Crystal	Space group	Case	Functional	Remark	Result	observed
tetragonal SrMoF4	I4/mcm, #140	-	r2SCAN+U	the magnetic order is undecided	net magnetic moment 0.67 μB/atom	-
orthorhombic Li3CaF5	Cmcm, #63	-	r2SCAN	-	bulk modulus 68 GPa	-
low kalsilite (KAlSiO4)	-	start: r²SCAN	GW (G₀W₀@r2SCAN)	-	computed band gap 7.96 eV	-
beta-manganese dioxide	P4_2/mnm, #136	-	PBEsol+U	without LO-TO splitting	highest zone-center phonon frequency 767 cm-1	MnO2 (lambda, delithiated spinel, Fd-3m): highest zone-centre phonon 640 cm⁻¹ (powder, ex situ Raman mapping)
tetragonal AuGaTe2	I-42d, #122	-	r2SCAN+rVV10	-	density 7.32 g/cm³; energy above competing phases 34 meV/atom; cohesive energy 3.19 eV/atom	-
cubic GdPd2Cd	Fm-3m, #225	-	r2SCAN	-	net magnetic moment 0.00 μB/atom	-
tetragonal ordered Sr1.5Ca1.5Cd	P4/mmm, #123	-	r2SCAN	-	formation energy -0.17 eV/atom	-
MnAlCrO4 spinel	Imma, #74	-	r2SCAN+U	-	formation energy -2.69 eV/atom	-
RbKF4	P4/nbm	-	PBE0	-	largest atomic moment 0.48 μB; magnetisation 0.21 T; lead of parallel spins over the best other order 0.0 meV per magnetic atom	-
monoclinic Cu2HfSe3	C2/m, #12	-	r2SCANh	-	formation energy -0.92 eV/atom	-
Na2LaSiO4F	I4/mcm	-	the learned potential PET-MAD, at its own relaxed structure and not DFT's	-	volume in a learned potential, at its own relaxed structure 11.99 Å³ per atom; formation energy in a learned potential, at its own relaxed structures -3.119 eV per atom; energy above rivals in a learned potential, at its own relaxed structures 3 meV per atom	-
monoclinic Ra2AcTaO6	C2/m, #12	-	r2SCANh	-	computed band gap 4.86 eV	-
hexagonal NaCaAl4	P6_3mc, #186	-	r2SCAN	-	volume 20.9 Å³/atom	-
tetragonal BaPtF4	I4/mcm, #140	-	r2SCAN	-	net magnetic moment 0.00 μB/atom	-
monoclinic Eu2GeS4	P2_1, #4	-	r2SCAN	-	bulk modulus 21 GPa	-
orthorhombic Sr3P4	Fdd2, #43	-	DD-r2SCANH with spin-orbit coupling	-	computed band gap 1.68 eV	-